Compound; Space group; Case; Method; Remark; Result; expt.
SiGe5; I-4m2; at 4.5 GPa; DFT (LDA); -; cell volume per atom 20.3 Å³/atom; -
HfVTiN₃ (hafnium vanadium titanium nitride); #164; P-3m1 ordered phase, 33% dissimilar pairs; DFT-r2SCAN; -; density of electronic states g(E) within roughly 0.4 eV on either side of the Fermi level 0.499 states/eV per atom; -
AgGa intermetallic; #166; in the AgAl lattice; DFT-PBEsol; -; c-axis resistivity scaling figure of merit (ρ0λ) 10.18 10⁻¹⁶ Ω m²; -
GaS (gallium sulfide); -; two-dimensional (2D) nanosheet, in the GaSe lattice; HSE06@PBE; -; VBM depth below vacuum 6.54 eV; -
GaAlS₃ (gallium aluminum sulfide); #9; (001) biaxial strain, ε∥ = +1.5%, ε⊥ = 0; GLLB-SC; -; calculated minimum vertical band gap 4.010 eV; -
CaLaScO₄ (calcium lanthanum scandium oxide); #107; -; DFT-PBE; doubtful; orientationally averaged effective hole mass (harmonic average) 0.934 m₀; -
orthorhombic tridymite (O₂Si); #20; +4.5% uniaxial deformation along [010], cell otherwise fixed; revPBE; -; calculated minimum vertical band gap 5.694 eV; unstrained O2Si (P42/mnm): optical gap 8.75 eV (single crystal, 290 K, optical absorption threshold)
ordered Al₀.₇₅Ga₀.₂₅As; #215; +1.5% equibiaxial strain in (111); DFT-PBEsol; doubtful: it includes the strain energy of another functional's geometry; strain energy Es 8.886 meV/atom; -
Zr4Al2CN; P-3m1; -; BLYP; -; density of electronic states g(E) within roughly 0.4 eV on either side of the Fermi level 0.380 states/eV per atom; -
VTiNbO₆ (vanadium titanium niobium oxide); #8; +3% equibiaxial strain in (001); DFT-PBE; -; "highest spin moment of any atom 1.676 Bohr magnetons; strain energy Es 18.05 meV/atom; avg. in-plane stress (+ = tension) 8.386 GPa"; -
As₃In₆NP₂; #157; -; MACE-MPA-0 (machine-learned potential); -; heat of formation -0.14 eV atom⁻¹; -
O₃PbSb; #221; -; DFT (LDA); -; heat of formation -1.35 eV atom⁻¹; -
ordered Hf₀.₅Zr₀.₅O₂; #7; -; DFT-r2SCAN; -; calculated minimum vertical band gap 4.679 eV; -
AsI3; R-3; -; PBE+D3(BJ); -; static dielectric constant κ 19.1; static permittivity 5.4 (D0_5, trigonal, at 375 MHz)
Se₂Te₂Zr₅; #12; -; DFT-r2SCAN; doubtful: it includes the strain energy of another functional's geometry; heat of formation -1.11 eV atom⁻¹; -
ordered Mg₀.₁₂₅Cd₀.₃₇₅Zn₀.₅O; #156; +2.25% equibiaxial strain in (0001); DFT-PBE; -; "lattice parameter a 3.474 angstrom; c-axis lattice parameter 21.97 angstrom; ρ_calc 5.433 g/cc; mean NN distance 2.040 angstrom; shortest Zn–neighbor distance in the first coordination shell 1.984 angstrom; d_max from Zn to its first coordination shell 2.081 angstrom"; -